Simulation summary

When SnPtSe4 [Imma] is calculated with HSE06, the calculated band gap is 1.05 eV.
When the La-Y-Au compound LaY4Au [P4/mmm] is calculated with LDA, the calculated band gap is 0.00 eV.
We ran HSE06 on A15 V3Ge [Pm-3n] (-2.4% uniaxial strain along [110]) and found that its calculated band gap is 0.00 eV. As measured, unstrained V3Ge (Pm-3n) has a band gap of 0 eV (a metal, no gap).
When Al3BN2As2 [P3m1] is calculated with r2SCAN+SOC, the calculated band gap is 0.00 eV.